Simulation summary

1. Ta$_{8}$Os (No. 148), (10$\bar{1}$0) surface: r2SCAN+rVV10 surface energy 3.02 J/m2
2. SrMgGe (Pnma): HSE complexity factor of the holes in HSE06 1.0, hole mass in HSE06, in the lightest direction 0.35 mₑ, hole mass in HSE06, in the heaviest direction 0.60 mₑ, least vertical distance from the holes' band to the next, near its edge, in HSE06 0.07 eV, assured complexity factor of the holes in HSE06 1.0, assured density-of-states mass of the holes in HSE06 0.48 mₑ
3. Sr4Cu2O7 (P21/c), temperature: 600, bands: hse06, doping: 19: r2SCAN's bands fitted to HSE06's (with spin-orbit coupling) band gap of the bands used, in HSE06 with spin-orbit coupling, negative for an overlap 2.21 eV
4. MnPd5S (P4/mmm): HSE free path beyond which half of the heat is carried at 300 K by the Boltzmann equation in HSE06 6.6 nm, share of the heat-carrying phonons' scattering that is by four-phonon collisions at 300 K by the Boltzmann equation in HSE06 9.3 %
5. La$_{6}$Ir$_{2}$O (No. 14): r2SCAN, with independent particles film's extinction coefficient k at 365 nm 2.32, film's refractive index n at 365 nm 2.37
6. MgZn$_{2}$Se$_{3}$ (No. 36), (100) surface: r²SCAN surface energy 0.37 J/m2
7. B-type samarium sesquioxide: r²SCAN volume 14.9 Å³/atom; vs experimental value: volume = 14.97 Å³/atom (diffraction)
8. double perovskite Ba$_{2}$MnMoO$_{6}$ (No. 225): HSE strongest Raman line above 50 cm⁻¹ in HSE06 802 cm⁻¹, scattering efficiency of the strongest Raman line above 50 cm⁻¹ in HSE06 834.6 10⁻⁹ per cm and steradian, scattering efficiency of all the Raman lines above 50 cm⁻¹, longitudinal ones aside, in HSE06 1208.9 10⁻⁹ per cm and steradian, share of the strongest Raman line in the spectrum's area, in HSE06 69 %, highest vibration at Γ, without the longitudinal shift, in HSE06 802 cm⁻¹